First-principles data

When BaHgSe2 (Pmc21) is measured, a = 4.358, b = 14.881, c = 7.59 Å (153 K, diffraction, on the paper's own axes). Within r2SCAN, BaHgSe2 (Pmc21, #26) is found to have a lattice constant a of 4.424 Å, a lattice constant b of 15.045 Å and a lattice constant c of 7.698 Å.
When MnPtGa (P63/mmc) is measured, a = 4.328, c = 5.576 Å (diffraction). Ni2In-type MnPtGa was studied in PBE+D3, where its lattice constant a equals 4.305 Å and its lattice constant c equals 5.423 Å.
When CdTe (F-43m) is measured, a = 6.477 Å (sphalerite, 298 K). zincblende CdTe was studied in rev-vdW-DF2, where its lattice constant a equals 6.556 Å.
In the lab, MgSiO3 (R-3) shows a = 4.728, c = 13.559 Å (ilmenite type). Within vdW-DF2, akimotoite (MgSiO3) (R-3) is found to have a lattice constant a of 4.834 Å and a lattice constant c of 13.814 Å.
Experiment gives YbS (Fm-3m) a = 5.686 Å (polycrystal, 300 K, X-ray diffraction). NaCl-type YbS was studied in HSE06+D3, where its lattice constant a equals 5.593 Å.
Within optB88-vdW, Zn2MoO4(TeO3) (P21, #4) is found to have a lattice constant a of 5.193 Å, a lattice constant b of 8.471 Å, a lattice constant c of 7.294 Å and a cell angle β of 99.51 degrees.
As measured, Bi2MnTe4 (R-3m) has a = 4.328, c = 40.912 Å (single crystal, single-crystal X-ray diffraction). Within r2SCAN+D3, Bi2MnTe4 (R-3m) (remark: D3 may have made this false) is found to have a lattice constant a of 4.307 Å and a lattice constant c of 41.698 Å.
Experiment gives SrO2 (I4/mmm) a = 5.03 Å (CaC2 type, larger face-centred tetragonal cell). Within PBE+D3, SrO2 (I4/mmm, #139) is found to have a lattice constant a of 3.540 Å and a lattice constant c of 6.707 Å.
Experimentally, IrSb3 (Im-3) has a = 9.253 Å (skutterudite, 298 K). Within AM05, IrSb3 (Im-3, #204) is found to have a lattice constant a of 9.268 Å.
As measured, TiFe (Pm-3m) has a = 2.976 Å. Within optB88-vdW, TiFe (Pm-3m, #221) is found to have a lattice constant a of 2.943 Å.
ZrPd (Cmcm) was studied in PBE, where its lattice constant a equals 3.372 Å, its lattice constant b equals 10.420 Å and its lattice constant c equals 4.383 Å.
Within HSE06, trirutile ZnTa2O6 is found to have a lattice constant a of 4.744 Å and a lattice constant c of 9.191 Å.
Experiment gives CoPt3 (Pm-3m) a = 3.831 Å (Cu3Au (L1_2) type, ordered at 700 C). Within optB88-vdW, L12-ordered CoPt3 is found to have a lattice constant a of 3.888 Å.
Experiment gives Ba3MgSb2O9 (P63/mmc) a = 5.844, c = 14.409 Å (diffraction). Ba3MgSb2O9 (P63/mmc, #194) was studied in B3LYP, where its lattice constant a equals 5.919 Å and its lattice constant c equals 14.607 Å.
As measured, Ca(OH)2 (P-3m1) has a = 3.593, c = 4.908 Å (brucite type, 299 K). Within SCAN, Ca(OH)2 (P-3m1) is found to have a lattice constant a of 3.572 Å and a lattice constant c of 4.795 Å.
In the lab, Hf3Ge2 (P4/mbm) shows a = 7.06, c = 3.72 Å (U3Si2 type). Within revPBE+D3, Hf3Ge2 (P4/mbm, #127) is found to have a lattice constant a of 7.077 Å and a lattice constant c of 3.650 Å.
WOF4 (P-1) was studied in BEEF-vdW, where its lattice constant a equals 5.294 Å, its lattice constant b equals 8.909 Å, its lattice constant c equals 8.938 Å, its cell angle α equals 111.96 degrees, its cell angle β equals 92.48 degrees and its cell angle γ equals 92.81 degrees.
When As (R-3m) is measured, a = 3.76, c = 10.547 Å (299 K, diffraction). Within BLYP, gray As (R-3m, #166) (remark: it relaxed far from the starting structure) is found to have a lattice constant a of 3.705 Å and a lattice constant c of 30.110 Å.
In experiments on YGa2 (P6/mmm), a = 4.211, c = 4.112 Å (diffraction). YGa2 (P6/mmm, #191) was studied in LAK, where its lattice constant a equals 4.235 Å and its lattice constant c equals 4.168 Å.
Experimentally, Rh2O3 (R-3c) has a = 5.108, c = 13.87 Å (corundum, low-temperature modification). Rh2O3 (R-3c, #167) was studied in r2SCAN, where its lattice constant a equals 5.139 Å and its lattice constant c equals 13.879 Å.
In experiments on CsBi3Se5 (Pnma), a = 22.74, b = 4.171, c = 12.472 Å (293 K, diffraction, on the paper's own axes). CsBi3Se5 (Pnma, #62) was studied in PBE, where its lattice constant a equals 23.229 Å, its lattice constant b equals 4.225 Å and its lattice constant c equals 12.575 Å.
When Mn3Si (Fm-3m) is measured, a = 5.72 Å (D0_3). Within PBEsol, D03 Mn3Si is found to have a lattice constant a of 5.549 Å.
Measurements on GdVO4 (I41/amd) find a = 7.18, c = 6.3 Å (ZrSiO4 type). Within HSEsol, GdVO4 (I41/amd) is found to have a lattice constant a of 7.159 Å and a lattice constant c of 6.274 Å.
As measured, Na3WO4Cl (P4/nmm) has a = 7.518, c = 5.36 Å (293 K, diffraction). Within PBE0, Na3WO4Cl (P4/nmm, #129) is found to have a lattice constant a of 7.520 Å and a lattice constant c of 5.356 Å.
In experiments on CdSe (P63mc), a = 6.05 Å. Within HSEsol, hexagonal CdSe is found to have a lattice constant a of 4.296 Å and a lattice constant c of 6.999 Å.
Experiment gives AgI (P63mc) a = 4.592, c = 7.512 Å (β, wurtzite, 300 K). beta-AgI (P63mc) was studied in r2SCAN+rVV10, where its lattice constant a equals 4.605 Å and its lattice constant c equals 7.538 Å.
When ZrMo2 (Fd-3m) is measured, a = 7.59 Å (C15 Laves, polycrystal). Within r2SCAN, C15 ZrMo2 (Fd-3m) is found to have a lattice constant a of 7.597 Å.
As measured, Dy2O3 (Ia-3) has a = 10.66 Å (cubic). Within HSE06+D3, cubic Dy2O3 is found to have a lattice constant a of 10.509 Å.
Na2In2SiS6 (Cc) was studied in PBE, where its lattice constant a equals 12.128 Å, its lattice constant b equals 8.020 Å, its lattice constant c equals 12.462 Å and its cell angle β equals 108.07 degrees.
SeCl4 (C2/c) was studied in r2SCAN, where its lattice constant a equals 16.803 Å, its lattice constant b equals 10.146 Å, its lattice constant c equals 15.145 Å and its cell angle β equals 116.71 degrees.
Experimentally, BeI2 (I41/acd) has a = 12.19, c = 21.325 Å (diffraction). Within SCAN, BeI2 (I41/acd) is found to have a lattice constant a of 12.603 Å and a lattice constant c of 21.169 Å.
Experiment gives Ru2Ge3 (P-4c2) a = 5.709 Å (tetragonal Ru2Si3 type, x-ray diffraction). Within r2SCAN+D3, high-temperature Ru2Ge3 is found to have a lattice constant a of 5.713 Å and a lattice constant c of 9.227 Å.